Computed values

## Bi4As2Se3 in P-3m1
HSE06+D3 results
calculated minimum direct band gap: 0.813 eV

## monoclinic Zn₃SSeTe in #8
r2SCANh results
calculated minimum direct band gap: 2.208 eV

## tetragonal Li₂MgH₄ (lithium magnesium hydride) in #139
WC results
calculated minimum direct band gap: 3.899 eV

## monoclinic Bi₂Sb₂SSeTe₄ in #8, -2% [001] uniaxial strain
DD-r2SCANH results
calculated minimum direct band gap: 0.719 eV

## hexagonal tripotassium bismuthide in #194
GLLB-SC results
calculated minimum direct band gap: 1.739 eV

## AlInGa2S4Se2 in P1, +2.4% uniaxial strain along [010], other dimensions held
DD-RSH-CAM results
calculated minimum direct band gap: 2.244 eV

## AgCuHgSiS4 in I-4
HISS results
calculated minimum direct band gap: 2.134 eV

## tetragonal LaSeO in #139
PBEsol0 results
calculated minimum direct band gap: 2.802 eV

## hexagonal Sc₂CSe in #194, at the lattice parameters of Y₂CSe
mBEEF results
calculated minimum direct band gap: 1.227 eV

## orthorhombic ordered Al₀.₈Ga₀.₂As in #44
optB88-vdW results
calculated minimum direct band gap: 1.612 eV

## orthorhombic Ga₃As₂Sb in #31, at the lattice parameters of Al₃As₂Sb
HSE06 hybrid DFT results
calculated minimum direct band gap: 0.545 eV

## zinc orthosilicate phase II
CAM-B3LYP+SOC results
calculated minimum direct band gap: 8.046 eV
observed: Zn2SiO4 (willemite, R-3): band gap = 5.4 eV

## orthorhombic KTlSeS in #46, +1.5% [010] uniaxial strain
GLLB-SC results
calculated minimum direct band gap: 2.499 eV

## monoclinic ScNbS₄ (scandium niobium sulfide) in #13
DD-RSH-CAM results
calculated minimum direct band gap: 0.873 eV

## trigonal NaIrTe₂ (sodium iridium telluride) in #164
HSE06 hybrid DFT results
calculated minimum direct band gap: 1.496 eV
orientationally averaged effective hole mass (harmonic average): 0.549 m_e

## tetragonal Al₃P₂As in #119, (110) in-plane biaxial strain of +1%
HSE06@PBE results
calculated minimum direct band gap: 2.563 eV

## monoclinic GaBi₃SeTe₅ in #6
MN12-SX results
calculated minimum direct band gap: 1.016 eV

## rhombohedral KNa₂P (potassium sodium phosphide) in #160
r2SCAN meta-GGA results
calculated minimum direct band gap: 0.467 eV

## cubic aluminum orthoniobate (AlNbO₄) in #216
HSE06 hybrid DFT results
calculated minimum direct band gap: 6.622 eV
Voigt–Reuss–Hill shear modulus: 22.95 GPa
modulus of elasticity (Hill average): 64.07 GPa
single-crystal elastic constant C11: 122.0 GPa
single-crystal elastic constant C12: 93.06 GPa
single-crystal elastic constant C44: 31.25 GPa

## triclinic PdSe₂Br₆ in #2, under an applied pressure of 4 GPa
r2SCAN+rVV10 results
calculated minimum direct band gap: 1.156 eV

## alpha-elemental boron in #166, +0.75% [112̄0] uniaxial strain
HSE06 hybrid DFT results
calculated minimum direct band gap: 2.603 eV
observed: B (amorphous): smallest direct gap = 1.38 eV (film, from spectral dependence of imaginary permittivity, optical constants)

## BeTe in P-3m1
DD-RSH-CAM results
calculated minimum direct band gap: 3.572 eV
observed: BeTe (F-43m): smallest direct gap = 4.2 eV

## rhombohedral Ba₂AuAs (barium gold arsenide) in #166, at the lattice parameters of Ba₂AuP
HSE06 hybrid DFT results
calculated minimum direct band gap: 0.994 eV

## moganite (SiO2) in C2/c, -1.5% biaxial strain in the (100) plane
HSE06 hybrid DFT results
calculated minimum direct band gap: 7.924 eV
E_strain: 0.921 meV/atom
mean biaxial stress (tension positive): -0.711 GPa
observed: unstrained SiO2 (P42/mnm): optical gap = 8.75 eV (single crystal, 290 K, optical absorption threshold)

## wurtzite aluminium nitride in #186, [0001]–[112̄0] shear strain: +3.38%
HSE06 hybrid DFT results
calculated minimum direct band gap: 5.561 eV
observed: unstrained AlN (adamantine, P63mc): band gap = 6.2 eV (300 K)

## tetragonal TiSi₃C₄ in #115
HSE06 hybrid DFT results
calculated minimum direct band gap: 2.216 eV

## rhombohedral BeHg₃TeS₃ in #160, -1.6% [11̄00] uniaxial strain
DD-r2SCANH results
calculated minimum direct band gap: 1.316 eV

## wurtzite beryllium monoxide
HSE06 hybrid DFT results
calculated minimum direct band gap: 9.522 eV
observed: band gap = 10.6 eV (wurtzite)

## trigonal ZrSSe in #156
HSE06+D3(BJ) results
calculated minimum direct band gap: 1.519 eV

## monoclinic SrZrPb₂O₇ (strontium zirconium lead oxide) in #5
vdW-DF3-opt2 results
calculated minimum direct band gap: 0.772 eV

## tetragonal ordered In₀.₈Al₀.₂Sb in #119
B3PW91 results
calculated minimum direct band gap: 0.685 eV

## rhombohedral tetraaluminium tricarbide
M08-HX results
calculated minimum direct band gap: 5.359 eV